[DFT-HSE06] Tl2PbBr4 (C2/m), -3.6% uniaxial strain along [100] (remark: doubtful: the cell may not be fully relaxed): lattice constant b = 4.430 Å, lattice constant c = 9.398 Å, density = 5.925 g/cm³, mean transverse strain = 0.853 %
[HSE06+D3] SbNO₂F₆ (Cmmm), under 8 GPa (remark: doubtful: two programs disagree under rev-vdW-DF2): lattice constant b = 6.276 Å, change in volume = -21.51 %; vs measured: SbNO2F6 (Cmmm): a = 6.812, b = 7.352, c = 5.566 Å (150 K, X-ray diffraction, on the paper's own axes)
[HSE06+D3] HgCl2 (Pnma), +3% biaxial strain in the (100) plane (remark: doubtful: two programs disagree under rev-vdW-DF2): lattice constant b = 6.361 Å; vs measured: HgCl2 (Pnma): a = 12.735, b = 5.963, c = 4.325 Å (diffraction, on the paper's own axes)
[DFT-HSE06] Sn₃Pb₄S₆Se (Cm), uniaxially strained by +1% along [010]: lattice constant b = 4.229 Å, density = 6.521 g/cm³, mean distance to the nearest neighbour = 2.796 Å
[DFT-r2SCAN] PdCo₂SiO₄ (Fmm2), ε_biax = +3% in the (001) plane (remark: doubtful): lattice constant b = 6.837 Å, strain normal to the (001) plane = -4.543 %
[r2SCAN+rVV10] HNiSe₂ (Pmn2₁) (remark: doubtful: two programs disagree under rev-vdW-DF2): lattice constant b = 7.625 Å
[r2SCAN+D3(BJ)] C₁₀H₂CuF₁₂O₄ (P1̄), under 3 GPa (remark: doubtful: two programs disagree under rVV10): lattice constant b = 5.685 Å, change in volume = -14.67 %; vs measured: C10H2CuF12O4 (P-1): a = 5.428, b = 5.849 Å (100 K, crystal structure analysis, on the paper's own axes)
[r2SCAN+rVV10] GaI₂ (gallium(II) iodide) (Cm): lattice constant b = 10.14 Å, lattice constant c = 7.053 Å, density = 4.407 g/cm³, mean distance to the nearest neighbour = 2.647 Å, β of the conventional cell = 125.1 °
[r2SCAN+D3(BJ)] HgBr₂ (mercury(II) bromide) (Cmc2₁): lattice constant b = 6.874 Å, lattice constant c = 12.52 Å, density = 6.189 g/cm³; vs measured: a = 4.628, b = 6.802, c = 12.476 Å (diffraction, on the paper's own axes), density 6.08 g/cm³ (orthorhombic)
[DFT-r2SCAN] Mn4GaIn (Cmmm) (remark: doubtful): lattice constant b = 10.12 Å
[DFT-PBEsol] Ag₂Te₃ (Fdd2) (remark: doubtful): lattice constant b = 18.88 Å, lattice constant c = 4.434 Å
[HSE06+D3] C22H14 (P-1), at 2 GPa: lattice constant b = 7.309 Å, lattice constant c = 14.01 Å, density = 1.542 g/cm³, mean distance to the nearest neighbour = 1.149 Å, shortest distance from C to its first shell of neighbours = 1.080 Å, longest distance from C to its first shell of neighbours = 1.443 Å; vs measured: C22H14 (P-1): a = 6.239, b = 7.636, c = 14.33 Å (single crystal, 90 K, single-crystal XRD, on the paper's own axes)
[r2SCAN+D3(BJ)] urea phase IV (CH₄N₂O), under 0.5 GPa: lattice constant b = 7.260 Å, lattice constant c = 4.676 Å, density = 1.604 g/cm³, mean distance to the nearest neighbour = 1.072 Å
[r2SCAN+D3(BJ)] C10F8 (P21/c), at 1 GPa: lattice constant b = 6.070 Å, density = 2.243 g/cm³, mean distance to the nearest neighbour = 1.338 Å, shortest distance from F to its first shell of neighbours = 1.324 Å, longest distance from F to its first shell of neighbours = 1.334 Å
[DFT-r2SCAN] Cu₃BaO₄ (Cmmm), uniaxially strained by -2.25% along [100] (remark: doubtful: the cells may be in different spin or electronic states, so their differences needn't come from the stated change): lattice constant b = 11.10 Å, lattice constant c = 3.981 Å, density = 5.464 g/cm³, mean distance to the nearest neighbour = 2.022 Å, shortest distance from Cu to its first shell of neighbours = 1.903 Å, longest distance from Cu to its first shell of neighbours = 1.951 Å; vs measured: Cu3BaO4 (Cmmm): a = 5.54, b = 10.97, c = 3.94 Å (diffraction, on the paper's own axes)
[DFT-HSE06] CdH₂F₄ (Fddd) (remark: doubtful: two programs disagree under PBEsol): lattice constant b = 10.02 Å, lattice constant c = 10.61 Å
[r2SCAN+rVV10] Ge2Te (Cmcm) (remark: doubtful): lattice constant b = 20.36 Å
[r2SCAN+rVV10] FeC₄O₄ (Ibam), uniaxially strained by +2% along [100] (remark: doubtful: two programs disagree under rev-vdW-DF2): lattice constant b = 13.55 Å
[r2SCAN+D3(BJ)] C20H20F6O4PS12 (P-1): lattice constant b = 8.905 Å, lattice constant c = 15.88 Å, density = 1.925 g/cm³, mean distance to the nearest neighbour = 1.326 Å, shortest distance from O to its first shell of neighbours = 1.392 Å, longest distance from O to its first shell of neighbours = 1.441 Å; vs measured: a = 5.781, b = 9.22, c = 15.784 Å (single crystal, 293 K, single-crystal X-ray diffraction, on the paper's own axes)
[r2SCAN+D3(BJ)] C7H10O5 (P1): lattice constant b = 5.350 Å, density = 1.566 g/cm³, mean distance to the nearest neighbour = 1.116 Å, shortest distance from C to its first shell of neighbours = 1.089 Å, longest distance from C to its first shell of neighbours = 1.503 Å
[r2SCAN+D3(BJ)] C₂H₉N₅O₇ (P1̄): lattice constant b = 9.040 Å, lattice constant c = 12.55 Å, density = 1.885 g/cm³, mean distance to the nearest neighbour = 1.135 Å; vs measured: a = 3.713, b = 9.097, c = 12.626 Å (single crystal, 173 K, single-crystal X-ray diffraction, on the paper's own axes)
[DFT-r2SCAN] PbGe7SeTe7 (Cm), -3% uniaxial strain along [100] (remark: doubtful: the cell's symmetry or starting geometry may have kept it from a lower structure): lattice constant b = 4.152 Å, lattice constant c = 15.68 Å, density = 6.047 g/cm³, shortest distance from Pb to its first shell of neighbours = 3.035 Å, longest distance from Pb to its first shell of neighbours = 3.440 Å, mean transverse strain = 2.287 %
[DFT-PBEsol] WAlN₃ (Pmc2₁) (remark: doubtful): lattice constant b = 7.280 Å
[rVV10] C₁₇H₁₃F₃O₅S (P1̄), under 2 GPa: lattice constant b = 9.042 Å, lattice constant c = 10.90 Å, density = 1.811 g/cm³, mean distance to the nearest neighbour = 1.220 Å, shortest distance from O to its first shell of neighbours = 1.365 Å, longest distance from O to its first shell of neighbours = 1.603 Å
[DFT-PBEsol] BaAgF6 (C2/m): lattice constant b = 7.655 Å, lattice constant c = 4.820 Å, density = 5.052 g/cm³, mean distance to the nearest neighbour = 2.068 Å, β of the conventional cell = 103.4 °
[rev-vdW-DF2] ZnV2O2F8 (C2/m), at 1 GPa (remark: doubtful): lattice constant b = 6.493 Å
[DFT-r2SCAN] Cu₂AgO₄ (Imma), ε_biax = -0.5% in the (010) plane: lattice constant b = 10.14 Å, lattice constant c = 5.827 Å, density = 5.639 g/cm³, mean distance to the nearest neighbour = 1.880 Å, shortest distance from Cu to its first shell of neighbours = 1.854 Å, longest distance from Cu to its first shell of neighbours = 1.859 Å
[DFT-r2SCAN] Al₄Pt₂NiRh (Imm2), uniaxially strained by -2.4% along [010]: lattice constant b = 5.820 Å, density = 10.15 g/cm³, mean distance to the nearest neighbour = 2.573 Å, mean transverse strain = 1.232 %
[r2SCAN+D3(BJ)] C₁₈H₁₀Te₄ (P1̄), under 3 GPa (remark: doubtful: two programs disagree under rVV10): lattice constant b = 7.028 Å
[r2SCAN+D3(BJ)] HfTe₅ (hafnium pentatelluride) (Cmcm), uniaxially strained by -4.5% along [100] (remark: doubtful): lattice constant b = 14.80 Å, longest distance from Hf to its first shell of neighbours = 2.971 Å; vs measured: HfTe5 (Cmcm): a = 3.964, b = 14.443, c = 13.684 Å (10 K, powder diffraction, on the paper's own axes)
[rVV10] AlNF (C2/m) (remark: doubtful): lattice constant b = 5.603 Å, lattice constant c = 9.389 Å
[r2SCAN+D3(BJ)] C₆H₄BrNO (P2₁), under 3 GPa: lattice constant b = 3.620 Å, density = 2.390 g/cm³, mean distance to the nearest neighbour = 1.210 Å, shortest distance from Br to its first shell of neighbours = 1.884 Å, longest distance from Br to its first shell of neighbours = 1.884 Å, change in volume = -16.24 %; vs measured: C6H4BrNO (P21): a = 6.436, b = 3.837, c = 12.878 Å (single crystal, 100 K, single-crystal diffraction, on the paper's own axes)